Simulation summary

Formula, Space group, Case, Functional, Remark, Result, lab value
Zn35MoO36, P3m1, -, r2SCAN, the magnetic order is undecided, magnetization M 0.03 μ_B/atom, -
UMoC2(011) slab, Pnma, -, PBEsol, -, work function φ 2.70 eV, -
La2IrSi3, P6/mmm, -, r2SCAN, -, V/N 21.7 Å³/atom, -
Y7Al2Te2, Imm2, -, r2SCAN, -, shear modulus 31 GPa; Young's modulus 80 GPa, -
InGe3Bi, P2_1/m, -, r2SCAN+rVV10, -, surface energy of the most stable facet and termination 0.42 J/m2; work function of the most stable termination of the lowest-energy surface 4.19 eV, -
Ba3La4O9, R3, -, "HSE06, of the electrons alone, at long wavelengths", -, birefringence 0.011; n 1.930, -
AgW2SbO8, C2/m, -, r2SCAN+rVV10, -, V/N 13.2 Å³/atom, -
HfAl4C4, P-3m1, pH: 7, "a Pourbaix diagram (r2SCAN, with tabulated energies of ions and oxides)", -, Pourbaix decomposition energy at pH 7 and 0 V 2.56 eV atom⁻¹; proportion of atoms other than O and H forming aqueous or gaseous species at 0 V and pH 7 44 %; volume ratio of oxygen-containing solid products to the parent phase at pH 7 and 0 V 2.1, -
Mg3Pt3Zn2, P6_3/mcm, -, r2SCAN, -, mean formation energy of a set of vacancies 0.91 eV, -
Ni3Pt4Sn, I4/mmm, -, r2SCAN, -, E_f -0.22 eV atom⁻¹, -
tellurium pentoxide, P2_1, -, DD-r2SCANH with spin-orbit coupling, -, calculated E_g 4.09 eV, -
BiV47N24, Cm, -, r2SCAN, -, shear modulus 141 GPa; Young's modulus 361 GPa, -
Fe3Zn, Cmmm, -, r2SCAN, -, bulk modulus B 154 GPa, -
chalcopyrite MgSiP2, I-42d, -, r2SCAN+rVV10, -, density ρ 2.29 g/cm^3; energy relative to the most stable decomposition products -78 meV atom⁻¹; cohesive energy (E_coh) 3.95 eV atom⁻¹, "density = 2.3 g/cm³ (chalcopyrite, 298 K, X-ray)"
La3Mg4Si4, Immm, -, r2SCAN, -, V/N 23.6 Å³/atom, -
AgCuSe2(100) slab, C2/m, -, r2SCAN, -, E_surf 0.21 J/m2, -